[DFT (PBE)] orthorhombic Pb2MgS2Se [#44], +0.5% (100) biaxial strain: cell volume per atom = 25.3 Å³/atom
[PET-MAD-S 1.6 (machine-learned potential)] tetragonal Ge4Si [#119]: cell volume per atom = 22.3 Å³/atom
[PET-OMAD-S (machine-learned potential)] hexagonal In3La5 [#193] (remark: doubtful: it relaxed to a cell whose proportions differ from the given one's by over 8%): cell volume per atom = 31.7 Å³/atom
[DFT (PBEsol)] rhombohedral GaBP2 [#160]: cell volume per atom = 15.9 Å³/atom
[PET-OMAD-S (machine-learned potential)] orthorhombic Ti2Hf2CN3 [#25], +3% (010) biaxial strain: cell volume per atom = 11.1 Å³/atom
[PW91] rhombohedral Bi [R-3m], -1.5% uniaxial strain along [1-100]: cell volume per atom = 37.1 Å³/atom [measured: unstrained Bi (R-3m): volume = 35.38 Å³/atom (diffraction)]
[PET-OMat-S (machine-learned potential)] orthorhombic TiZrGe2 [#38]: cell volume per atom = 17.8 Å³/atom
[PET-OMAD-S+D3(BJ) (machine-learned potential)] tetragonal HfSrSb2Te2 [#99]: cell volume per atom = 26.2 Å³/atom
[PET-MAD-S 1.6 (machine-learned potential)] Cd4ZnTe5 [Imm2]: cell volume per atom = 33.8 Å³/atom
[DFT (PBEsol)] rhombohedral Ta2AgLiO6 [#146]: cell volume per atom = 11.4 Å³/atom
[MACE-MPA-0 (machine-learned potential)] Nb2CP [P63/mmc]: cell volume per atom = 13.7 Å³/atom
[DFT (PBE)] monoclinic InNi2Sb [#4], at p = 8 GPa: cell volume per atom = 15.7 Å³/atom
[PET-MAD-S 1.6 (machine-learned potential)] orthorhombic MoW3O12 [#25], -1.6% (001) biaxial strain: cell volume per atom = 13.8 Å³/atom
[SevenNet-0 (machine-learned potential)] cubic manganese gallium nitride [#221]: cell volume per atom = 10.8 Å³/atom [measured: volume = 11.85 Å³/atom (diffraction)]
[PET-OMAD-S+D3(BJ) (machine-learned potential)] monoclinic ZnMgO2 [#8], +0.75% (001) biaxial strain: cell volume per atom = 11.7 Å³/atom
[DFT (r2SCAN)] orthorhombic TiWO4 [#31], at p = 2 GPa: cell volume per atom = 10.8 Å³/atom